Lu6MoSb2 (P-62m): calculated and measured properties

Volume: measured: 25.83 Å³/atom (diffraction) | calculated: r²SCAN+rVV10 25.47 Å³/atom; r2SCAN 25.85 Å³/atom; PBE 26.27 Å³/atom